DFT results

formula	method	unit cell dimension a [Å]	experimental value
pyrite-type zinc disulfide	LDA	5.828	a = 5.954 Å